DFT results

[DD-PBE0] Ag2POF5 [Imm2]: theoretical band gap = 6.40 eV
[HSEsol] Zr₅CrN₆ [C2/m, No. 12] (remark: not the ground state): theoretical band gap = 0.00 eV
[HSE] cubic SrVO3 [Pm-3m], +4.5% shear strain between [110] and [001] (remark: doubtful): theoretical band gap = 0.33 eV
[HSE] NaRuO₃ [P2₁/c, No. 14] (remark: doubtful): theoretical band gap = 0.46 eV
[HSE] NbAs [I4₁md, No. 109], -1.5% [110] uniaxial strain: theoretical band gap = 0.00 eV [observed: unstrained NbAs (I41md): band gap = 0 eV (a metal, no gap)]
[mBEEF] Mg2SeS [P-4m2]: theoretical band gap = 3.95 eV
[r²SCAN] CoInNi₄ [Pm, No. 6]: theoretical band gap = 0.00 eV
[HSE] SrHOI [C2/m, No. 12]: theoretical band gap = 4.83 eV
[MS-B86bl] K₃NaAg₂SbBi [Pm, No. 6], Pm site ordering, fraction of unlike pairs = 52% (remark: doubtful: a label or description may not fit the structure that was computed): theoretical band gap = 1.05 eV
[r²SCAN] MnPtO₃ [R-3, No. 148] (remark: doubtful): theoretical band gap = 1.18 eV
[HSE] trirutile CuTa₂O₆: theoretical band gap = 2.91 eV [observed: CuTa2O6 (phase not stated): band gap = 2.4 eV]
[GGA-PBEsol] Sn6TeSe [Pmm2], +0.8% biaxial strain in the (010) plane: theoretical band gap = 0.00 eV
[SCC-DFTB+LJ (tight binding)] C₂₀H₂₀S₂ [P-1, No. 2]: theoretical band gap = 2.76 eV
[PBEsol+SOC] NpAsS [P4/nmm, No. 129]: theoretical band gap = 0.00 eV
[HSE] Mg₂HfPb [P4/mmm, No. 123]: theoretical band gap = 0.00 eV
[PBEsol+D3(BJ)] Ba2Mg4GaSn3 [P-4m2]: theoretical band gap = 0.00 eV
[HISS] Kr [Fm-3m, No. 225]: theoretical band gap = 9.28 eV [observed: Kr (solid, Fm-3m): band gap = 11.7 eV (20 K, optical absorption)]
[PBEsol+DMFT] B2 CoFe [Pm-3m], +1.5% biaxial strain in the (110) plane: theoretical band gap = 0.00 eV [observed: unstrained CoFe (phase not stated): band gap = 0 eV (metallic, no gap)]
[LDA (VWN)] Ag₅Cu₃ [P2/m, No. 10], biaxial ε∥ = +1.6%, (001) plane: theoretical band gap = 0.00 eV
[HSE] LaCuO3 [R-3c], +0.5% biaxial strain in the (0001) plane: theoretical band gap = 0.00 eV
[PBEsol+DMFT] AuCuFe2O4 [P-6m2], -2.4% biaxial strain in the (0001) plane: theoretical band gap = 1.99 eV
[HSE06+D3(BJ)] In2AlGaSe6 [R3m], +1.5% uniaxial strain along [11-20]: theoretical band gap = 1.36 eV
[HSE12] TiNi₄Al₅ [P4/mmm, No. 123], biaxial ε∥ = +2%, (001) plane: theoretical band gap = 0.00 eV
[GW (G₀W₀@HSE06)] SiGe₃N₄O₂ [P1, No. 1], biaxial ε∥ = +4.5%, (001) plane: theoretical band gap = 5.32 eV
[PBEsol+SOC] Na₂LiRhH₆ [P-3m1, No. 164]: theoretical band gap = 2.69 eV
[HSE] Co₃Ru₂Cu₂ [C2/m, No. 12]: theoretical band gap = 0.00 eV
[N12-SX] Ag₂ZnSnSTe₃ [Cm, No. 8]: theoretical band gap = 0.41 eV
[HSE] Ti₅NbIr₆ [Immm, No. 71], same cell size and shape as Ti₅NbCo₆: theoretical band gap = 0.00 eV
[rev-vdW-DF2] TaSn₃S₂Se₆ [P3m1, No. 156], at a pressure of 4.5 GPa: theoretical band gap = 0.00 eV
[HSE] Sc₄PtNi₂Al [R-3m, No. 166], biaxially strained by -1.5% in the (0001) plane, cell otherwise fixed: theoretical band gap = 0.00 eV
[HSE12s] TiMnPd₆ [P4/mmm, No. 123]: theoretical band gap = 0.00 eV
[GGA-PBEsol] Pb₄SSe₂Te [P4/mmm, No. 123]: theoretical band gap = 0.00 eV